Calculated properties

When the (010) surface of GeSiO4 (Cmmm) (12.3 Å film) is calculated with PBE, the surface energy is 0.91 J m-2. We ran r2SCAN+rVV10 on the (110) surface of rhodium dioxide (P4$_{2}$/mnm) (6.3 Å film) and found that its D(E) averaged from about 0.2 eV below to about 0.2 eV above E$_{F}$ is 0.734 states/eV per atom. When neutral antimony on the aluminum site (next to 2 P and 2 Sb) in ordered AlP$_{0.75}$Sb$_{0.25}$ (Amm2) (32-atom cell) is calculated with r2SCAN (remark: doubtful), the total magnetic moment per cell is 0.368 μ_B and the maximum local spin moment is 0.051 μ_B. When the (11$\bar{2}$0) surface of K$_{4}$ZnP$_{2}$ (R$\bar{3}$m) (8.4 Å film) is calculated with PET-OMat-S (machine-learned potential), the surface energy is 0.28 J m-2. When the (100) surface of ordered PbSe$_{0.2}$Te$_{0.8}$ (C2/m) (6.6 Å film) is calculated with PET-MAD-S 1.6 (machine-learned potential), the surface energy is 0.40 J m-2. We ran r2SCAN+rVV10 on 2H-gallium arsenide and found that its V/N is 22.5 A^3/atom. When GaAs (F-43m) is measured, the volume is 22.59 Å³/atom (diffraction). When a (100) surface slab of ordered Sn$_{0.5}$Si$_{0.5}$ (about 11 Å thick) is calculated with LDA, the D(E) averaged from about 0.2 eV below to about 0.2 eV above E$_{F}$ is 0.438 states/eV per atom. We ran PBEsol on ordered Hf$_{0.5}$Ti$_{0.5}$O$_{2}$ (Pmn2$_{1}$) and found that its lattice parameter along the a axis is 3.891 Å, its length of lattice vector b is 6.221 Å, its lattice parameter c is 9.234 Å, its density ρ is 4.314 g cm⁻³, its nearest-neighbor distance averaged over all atoms is 1.884 Å and its minimum interatomic distance is 1.788 Å. As measured, Hf0.5Ti0.5O2 (Pbcn) has a density of 7.21 g/cm³. When a cadmium substitutional on aluminum (next to 4 P) in ordered In$_{0.5}$Al$_{0.5}$P$_{0.75}$As$_{0.25}$ (Pmm2) (1 in 8) is calculated with AM05 (remark: doubtful: it includes the strain energy of another functional's geometry), the substitutional energy is 1.48 eV. We ran LDA on B$_{3}$P$_{2}$N (Cmcm) and found that its V/N is 12.8 A^3/atom. When the (11$\bar{2}$0) surface of Ca$_{3}$S$_{2}$Se (P$\bar{6}$m2) (10.0 Å film) is calculated with r2SCAN, the computed energy gap is 2.45 eV. We ran PBEsol on the (010) surface of PdAuSn$_{8}$ (C222) (5.8 Å film) and found that its work function φ is 4.17 eV. We ran LDA on the (0001) surface of ilmenite-type MgSnO3 (R-3) (9.3 Å film) and found that its surface energy is 1.18 J m-2. We ran PBE on Se substituting for N in AlN (F-43m) (1 in 27) and found that its lattice parameter along the a axis is 4.448 Å, its average distance from the impurity site to the 4 nearest atoms is 2.288 Å and its change in average atomic volume is 3.063 %. We ran PBE+D3 on the (010) surface of silver(III) oxide (Fdd2) (6.5 Å film) and found that its ionisation energy is 6.96 eV. When zincblende Sn$_{0.5}$Ge$_{0.5}$ is calculated with PBE, the lattice parameter along the a axis is 6.206 Å, the density ρ is 5.318 g cm⁻³, the nearest-neighbor distance averaged over all atoms is 2.687 Å and the mean separation ⟨d⟩ between germanium and its 4 closest neighbors is 2.687 Å.